First-principles data

According to rVV10, C4H5NO4S [P-1] (biaxially strained by +3% in the (001) plane) has a strain-induced change in total energy of 1.014 meV per atom and an average in-plane stress (tensile positive) of 0.513 GPa. At the r2SCAN+SOC level, tungsten diboride [R-3m] shows an average DOS within approximately ±0.2 eV of the Fermi level of 0.111 states/eV per atom. According to PET-MAD-S 1.6+D3(BJ) (machine-learned potential), C6H2B2Cl2Se4 [P-1] (at 2 GPa) has a volume of 16.5 Å3/atom. At the PET-OMat-S (machine-learned potential) level, FeMnNb [Imma] (-1% uniaxial deformation along [100]) shows a volume of 13.0 Å3/atom. According to HSE06, Pb4Se5Sn [R-3m] (-2.4% uniaxial deformation along [1-100]) has a calculated Eg^dir of 0.511 eV. At the WC level, CuGaCl4 [I-4] shows an electron effective mass of 0.57 mₑ. At the r2SCAN level, Br2HTl [I4/mcm] shows a calculated VBM–CBM gap of 2.75 eV. At the r2SCAN level, O12WY6 [R-3] (at 8 GPa) shows a relative volume change of -4.514 %. According to PET-MAD-S 1.6 (machine-learned potential), AlAs4Ga6N3 [Imm2] has an arithmetic mean of the Voigt and Reuss shear moduli of 56.63 GPa, a Young's modulus (Voigt–Reuss–Hill average) of 143.5 GPa, a Poisson's ratio (Voigt–Reuss–Hill average) of 0.267, a Vickers hardness HV from an empirical formula of 8.550 GPa, a longitudinal sound velocity vl (polycrystalline) of 5.728 km s⁻¹ and a transverse wave speed cT in a polycrystalline solid of 3.231 km s⁻¹. According to HSE06, Zr2TiGe6 [C222] has an average DOS within approximately ±0.2 eV of the Fermi level of 0.347 states/eV per atom. According to r2SCAN+rVV10, CaFeRaS6Sr [F-43m] has a magnetic moment of 0.35 Bohr magnetons per atom. At the PBEsol level, Co7Ni2 [P-31m] shows a formation enthalpy of 0.01 eV/atom. According to MACE-MPA-0 (machine-learned potential), Co2GeMoSi2Ti3 [Amm2] has a ΔE relative to the Pm configuration of 29.80 meV per atom. At the HSEsol level, CoRu7Ta2 [P3m1] shows a calculated VBM–CBM gap of 0.00 eV. At the HSE06 level, SrNiPdInSi [Pma2] shows a calculated VBM–CBM gap of 0.00 eV. At the OFR2 level, MgSr4Te5 [I4/mmm] shows a calculated Eg^dir of 1.771 eV. According to LAK, NaO4Ti2 [Pnma] (remark: doubtful: it includes the strain energy of another functional's geometry) has a formation enthalpy of -3.11 eV/atom. At the HSE06+D3(BJ) level, C18H10F3NO6S4 [P-1] (at 1 GPa) (remark: doubtful: the cell isn't fully relaxed) shows a calculated VBM–CBM gap of 1.79 eV. According to r2SCAN, γ-magnesium orthogermanate (at 10 GPa) has a volume of 9.5 Å3/atom. As measured, Mg2GeO4 (Fd-3m) at ambient pressure has a volume of 10.01 Å³/atom (diffraction). At the PBEsol+DMFT level, TiSnPt2S8 [P2/m] shows a max. long-lived d moment (PM state) of 0.024 Bohr magnetons, a largest instantaneous d-electron local moment of 1.415 Bohr magnetons and a quasiparticle mass enhancement of 1.016. At the MACE-MPA-0 (machine-learned potential) level, RhSiTa4 [I422] (remark: without LO-TO splitting) shows a highest Γ-point phonon frequency of 363 cm⁻¹. At the PET-OMAD-S (machine-learned potential) level, GeIr [P63/mmc] shows an arithmetic mean of the Voigt and Reuss shear moduli of 55.67 GPa, a Young's modulus (Voigt–Reuss–Hill average) of 152.7 GPa, a relative energy vs. the Pnma polymorph of 56.62 meV per atom, a Poisson's ratio (Voigt–Reuss–Hill average) of 0.372, a longitudinal sound velocity vl (polycrystalline) of 4.449 km s⁻¹ and a transverse wave speed cT in a polycrystalline solid of 2.010 km s⁻¹. According to HSE06, Sn3Ti5 [P63/mcm] has a calculated VBM–CBM gap of 0.00 eV. According to rev-vdW-DF2, F2ILa [R-3m] (biaxially strained by +1.5% in the (0001) plane) has a volume of 22.8 Å3/atom. At the r2SCAN+D3(BJ) level, silicon phosphide [R-3m] shows an a-axis lattice constant of 3.516 Å, a c of 22.62 Å, a ρ_calc of 2.430 g/cm³ and a ⟨dNN⟩ of 2.255 Å. When SiP (Cmc21) is measured, the density is 2.4 g/cm³ (powder). At the optB86b-vdW level, Au2InNi [I4/mmm] shows a formation enthalpy of -0.06 eV/atom. According to EAM (force field), AgCo7 [Fmm2] has a volume of 12.0 Å3/atom. According to rSCAN, 1T-titanium(IV) sulfide (remark: doubtful: the gap is so narrow that the bands may be crossed or inverted) has a calculated VBM–CBM gap of 0.12 eV. In the lab, it shows a band gap of 0.2 eV (approximate, degenerate semiconductor). At the PBEsol+D3 level, Al2CS [I-42d] shows a K0 of 120 GPa. According to PBEsol, C2Cr3N3Ta2 [P3m1] has a volume of 9.2 Å3/atom. According to PBEsol, Ag4Ga3MgSr2 [P-4m2] has a formation enthalpy of -0.32 eV/atom. According to r2SCAN, B4In2PSb5 [P3m1] has a ρ_calc of 5.691 g/cm³, a ⟨dNN⟩ of 2.303 Å, an a-axis lattice constant of 3.481 Å, a c of 25.37 Å and a mean distance between the boron site and the 4 closest atoms of 2.198 Å.